Simulation summary

With GGA-PBEsol, we obtain for a (100) film of SiO2 (about 8 Å thick, with S for the outermost O) an electron affinity χ of 2.2 eV.

With GGA-PBEsol, we obtain for a (111)-oriented surface of c-Si (12.6 Å film, hydrogen-capped) an electron affinity χ of 3.9 eV.

With optB88-vdW, we obtain for a (110)-oriented surface of Ba₂S₃ in #109 (6.2 Å film) an electron affinity χ of 2.5 eV.

Calculations on a (110)-oriented surface of zinc-blende GaP (3.8 Å film) with HSE06@PBE yield an electron affinity χ of 3.5 eV. In experiments on it, the electron affinity is 3.74 eV ((110) face, photoemission ionisation energy less the band gap).

Calculations on the (100) surface of Ga2AlAs2Sb in I-4m2 (8.4 Å film) with GGA-PBE yield an electron affinity χ of 4.0 eV.

With PBE+D3, we obtain for the (0001) surface of beta-Si3N4 in P63/m (5.9 Å film) an electron affinity χ of 3.9 eV. In the lab, Si3N4 (amorphous) shows an electron affinity of 2 eV.

Calculations on a two-dimensional structure of ordered In₀.₅Ga₀.₅S in #160 (1 layer) with rev-vdW-DF2 (remark: doubtful) yield an electron affinity χ of 4.8 eV.

With rev-vdW-DF2, we obtain for a two-dimensional structure of α-GeS (2 layers) an electron affinity χ of 3.7 eV. As measured, GeS (Pnma) has an electron affinity of 4.11 eV (photoemission ionisation energy minus band gap).

With SCAN, we obtain for a (110)-oriented surface of CsCl-type CsBr (15.0 Å film) an electron affinity χ of 0.7 eV.

Calculations on a two-dimensional structure of GeSb₂Te₄ in #160 (1 layer) with HSE06 hybrid DFT (remark: doubtful) yield an electron affinity χ of 4.1 eV.

Calculations on a (110)-oriented surface of zinc-blende ZnSe in #216 (12.0 Å film) with r2SCAN meta-GGA yield an electron affinity χ of 3.7 eV. As measured, it has an electron affinity of 4.12 eV ((110) face, photoemission ionisation energy minus band gap).

With r2SCAN meta-GGA, we obtain for a (112̄0)-oriented surface of CuPt-ordered Ga₀.₅Al₀.₅As (6.1 Å film) an electron affinity χ of 4.9 eV.

Calculations on the (010) surface of Sn2Ge2SeTe3 in Cm (8.6 Å film) with HSE06@PBE yield an electron affinity χ of 3.8 eV.

With PBE+D3(BJ), we obtain for a two-dimensional structure of alpha-SnO (2 layers) an electron affinity χ of 3.5 eV. In experiments on SnO (P4/nmm), the electron affinity is 3.8 eV (printed film about 4 nm thick, UPS).

Calculations on a (100)-oriented surface of Si₅C in #119 (5.4 Å film, hydrogen-capped) with GGA-PBEsol yield an electron affinity χ of 3.9 eV.

Calculations on a (112̄0)-oriented surface of ordered Sn₀.₂₅Si₀.₂₅Ge₀.₅ in #160 (8.4 Å film, hydrogen-capped) with GGA-PBE yield an electron affinity χ of 3.6 eV.

Calculations on the (11-20) surface of Li2ClI in R-3m (6.0 Å film) with HSE06 hybrid DFT yield an electron affinity χ of 2.0 eV.

With LAK, we obtain for a two-dimensional structure of AlCl₃ an electron affinity χ of 1.9 eV.

With r²SCAN+D4, we obtain for a (010)-oriented surface of β-Ag₂Te (4.5 Å film) an electron affinity χ of 3.8 eV.

Calculations on a (100)-oriented surface of Ga₂BAs₃ in #44 (7.6 Å film) with r2SCAN meta-GGA yield an electron affinity χ of 4.3 eV.

Calculations on a (100)-oriented surface of Al₂Ga₃AsSb₄ in #44 (8.6 Å film) with DFT-LDA yield an electron affinity χ of 4.4 eV.

Calculations on a (112̄0)-oriented surface of AgBaAs in #194 (11.4 Å film) with HSE06+D3(BJ) yield an electron affinity χ of 3.1 eV.

With optB88-vdW, we obtain for a (111)-oriented surface of antifluorite SnMg₂ in #225 (7.8 Å film) an electron affinity χ of 2.8 eV.

Calculations on a (112̄0) thin film of GeTe (about 13 Å thick) with DFT-LDA yield an electron affinity χ of 4.4 eV.